crystal; symmetry; case; theory; remark; result; measured
Ni3CrTh8Si2O14; Amm2; -; r2SCAN meta-GGA; the magnetic order is undecided; "largest atomic moment 2.74 μB; magnetisation 0.11 T; size of the spin polarisation at Fermi level 6 %; lead of parallel spins over the best other order 0.0 meV per magnetic atom"; -
ordered Ag2Se0.5S0.5(11-1) surface; P21; -; r²SCAN+rVV10; -; surface energy 0.54 J/m²; -
CuAg2P; P-1; -; r²SCAN+rVV10; -; theoretical band gap 0.00 eV; -
SrAlO2F; P63/mmc; -; r2SCAN meta-GGA; -; "density 4.81 g/cm³; energy above competing phases 135 meV/atom; cohesive energy 5.86 eV/atom"; -
GaMo3O6; C2/m; -; r2SCAN meta-GGA; the magnetic order is undecided; magnetic moment 0.02 μB per atom; -
Ga2B; P2/m; -; r2SCAN meta-GGA; -; formation energy 0.07 eV per atom; -
MoTe3; P-1; NSP calculation; r²SCAN+rVV10; -; formation energy -0.21 eV per atom; -
Ti3PtP2; P-4m2; -; r²SCAN+rVV10; -; "density 7.57 g/cm³; energy above competing phases 173 meV/atom; cohesive energy 5.72 eV/atom; states at Fermi level 0.65 per eV per atom"; -
WOs; P-6m2; -; r2SCAN meta-GGA; -; "density 20.78 g/cm³; cohesive energy 7.91 eV/atom; states at Fermi level 0.702 per eV per atom"; -
AgPdNbO4; Imma; -; r2SCAN meta-GGA; -; formation energy -1.50 eV per atom; -
Ta3Ir3Bi2; P-1; -; r²SCAN+rVV10; -; theoretical band gap 0.00 eV; -
Zr8O3N2; C2/m; -; r2SCAN meta-GGA; -; "shear modulus 104 GPa; Young's modulus 262 GPa"; -
CrRu4; R-3m; -; r2SCAN meta-GGA; -; magnetic moment 0.00 μB per atom; -
Ca3Sc; Pbcm; -; r2SCAN meta-GGA; -; volume 38.5 Å³ per atom; -
hafnium oxysulfide; P213; -; r2SCAN meta-GGA; -; volume 15.3 Å³ per atom; -
zirconium(IV) nitride; I4/mmm; -; the learned potential PET-MAD, at its own relaxed structure and not DFT's; -; "volume in a learned potential, at its own relaxed structure 13.04 Å³ per atom; formation energy in a learned potential, at its own relaxed structures -1.616 eV per atom; energy above rivals in a learned potential, at its own relaxed structures 209 meV per atom"; Zr3N4 (I-43d): volume = 10.94 Å³/atom (diffraction)
KCu2Cl4F; P21/m; -; r2SCAN meta-GGA; -; "largest atomic moment 0.60 μB; magnetisation 0.00 T; lead of parallel spins over the best other order -49 meV per magnetic atom"; -
LuCuO3; Pnma; -; r²SCAN+U; -; volume 10.5 Å³ per atom; -
Na2BaSiO4; I-42m; -; r2SCAN meta-GGA; -; magnetic moment 0.00 μB per atom; -
Co3F10; P21; -; r²SCAN+U; -; volume 12.2 Å³ per atom; -
Zr3NbSe8; R-3m; -; r²SCAN+DMFT at 600 K with a fixed double counting; -; magnetic ions' share of the states at the poorer edge of the gap by DMFT, taken as 0 if there is no gap or a wide band sets it 0.00 %; -
Cu3Ge2Sb5; P3; -; r²SCAN+rVV10; -; formation energy 0.05 eV per atom; -
LaMnNi2; Cmcm; -; r2SCAN meta-GGA; -; "density 7.15 g/cm³; energy above competing phases 63 meV/atom; cohesive energy 4.33 eV/atom; states at Fermi level 0.65 per eV per atom"; -
B6C2F12; R-3; -; rev-vdW-DF2; -; lattice energy 68.5 kJ/mol; -
ordered ScSn0.5Ge0.5; P21/m; -; r2SCAN meta-GGA; -; magnetic moment 0.00 μB per atom; -
Sr2ZnCoO4; P3121; -; HSE06 hybrid DFT; -; "theoretical least direct gap 2.89 eV; density 4.95 g/cm³"; -
platinum carbide; P-1; -; r²SCAN+rVV10; -; formation energy 0.07 eV per atom; -
Bi3Ni3O11; Pn-3; -; r2SCAN meta-GGA; the magnetic order is undecided; "largest atomic moment 0.11 μB; magnetisation 0.06 T; lead of parallel spins over the best other order 3 meV per magnetic atom"; -
Sr4O3; I-43m; -; r2SCAN meta-GGA; -; volume 21.2 Å³ per atom; -
FePd2Pt; P4/mmm; -; r2SCAN meta-GGA; -; magnetic moment 1.15 μB per atom; -
GaNb3N6; Pna21; -; r2SCAN meta-GGA; -; "density 6.07 g/cm³; energy above competing phases 107 meV/atom; cohesive energy 5.97 eV/atom"; -
La3Si3Sb; C2/m; -; r2SCAN meta-GGA; -; formation energy -0.95 eV per atom; -